Ca4Ni4Al [C2/m], +1.5% (010) biaxial strain
functional: DFT-PBEsol
remark: doubtful
density of electronic states g(E) within roughly 0.2 eV on either side of the Fermi level: 0.532 states/eV per atom

BaIrSn [P4/nmm]
functional: PET-MAD-S 1.6 (machine-learned potential)
volume per atom: 28.6 Å³ per atom

FePt4PdSb [P4/mmm]
functional: DFT-r2SCAN
magnetic moment: 0.00 Bohr magnetons per atom

SrO (strontium oxide) [P63/mmc], -1% (11-20) biaxial strain
functional: DFT (LDA)
hole effective mass (harmonic mean over directions): 0.754 mₑ
E_strained − E_unstrained: 2.199 meV atom⁻¹
mean in-plane normal stress in the tension-positive convention: -2.093 GPa

MgRuIn [Amm2]
functional: DFT-r2SCAN
longest In bond length in the first coordination shell: 3.519 Å

Ba2AlSnP [P21/m]
functional: DFT-r2SCAN
E_f: -0.92 eV per atom

C2H6Cl5SeTa [Cmc21], +2% biaxial strain in the (001) plane, other dimensions held
functional: r2SCAN+D3(BJ)
hole effective mass (harmonic mean over directions): 4.724 mₑ
E_strained − E_unstrained: 0.927 meV atom⁻¹
mean in-plane normal stress in the tension-positive convention: 0.393 GPa

delta-AuSn [P63/mmc]
functional: PBEsol+D3(BJ)
volume per atom: 21.8 Å³ per atom
experiment: volume 22.35 Å³/atom (diffraction)

Y3Pd2Mg7 [R-3m]
functional: DFT-r2SCAN
E_f: -0.31 eV per atom

Ag4Pt4Bi [I4/mmm]
functional: PET-OMat-S (machine-learned potential)
remark: without LO-TO splitting
highest-frequency Γ mode without LO–TO splitting: 154 1/cm

HfZrO2Se2 [Pmm2], external pressure of 10 GPa
functional: DFT-PBEsol
unit-cell edge length a: 3.837 Å
b: 3.841 Å
c-axis lattice parameter: 7.304 Å
density: 7.092 g/cc
mean NN distance: 2.170 Å
minimum distance from Se to its nearest neighbors: 2.603 Å

Ga3BP4 [I-42m], chemically ordered, Fmm2
functional: GFN1-xTB (tight binding)
volume per atom: 19.6 Å³ per atom

Cd4ZnS5 [I-4m2], -0.8% (001) biaxial strain
functional: PET-MAD-S 1.6 (machine-learned potential)
volume per atom: 24.0 Å³ per atom

Ti4Te3SeH4I4 [R3m]
functional: r2SCAN+rVV10
hole effective mass (harmonic mean over directions): 0.861 mₑ

HfFeAl5 [P4/mmm], external pressure of 10 GPa
functional: DFT-r2SCAN
change in cell volume: -6.761 %

Co2B (dicobalt boride) [P63/mmc]
functional: DFT-HSE06
E_f: 0.06 eV per atom

ZrNbO4 [Pmmm], cell parameters taken from ZrTiO4
functional: DFT-PBEsol
density of electronic states g(E) within roughly 0.4 eV on either side of the Fermi level: 0.443 states/eV per atom

RbCdCl2Br [P4/mmm], under uniaxial strain of +2% in the [001] direction, other dimensions fixed
functional: r2SCAN+D3(BJ)
electron effective mass m*: 0.25 mₑ

NaBaTiBiO6 [F-43m], -0.5% biaxial strain in the (001) plane
functional: DFT-HSE06
E_strained − E_unstrained: 0.861 meV atom⁻¹
mean in-plane normal stress in the tension-positive convention: -1.775 GPa

C3H5N9 [P-1]
functional: DFT (LDA)
theoretical electronic band gap: 3.19 eV

Cd2Zn3STe4 [R3m]
functional: DFT (LDA)
remark: doubtful: it includes the strain energy of another functional's geometry
E_f: -0.28 eV per atom

MnFe8Ni3 [Pmmm]
functional: DFT-r2SCAN
lowest optical-branch frequency at the BZ center (negative for an imaginary mode): 133.5 1/cm

MgC2 (magnesium acetylide) [P42/mnm]
functional: MGGAC
theoretical minimum direct band gap: 3.579 eV

KMg4Bi3 [P4/mmm]
functional: r2SCAN+D3(BJ)
electron effective mass m*: 0.39 mₑ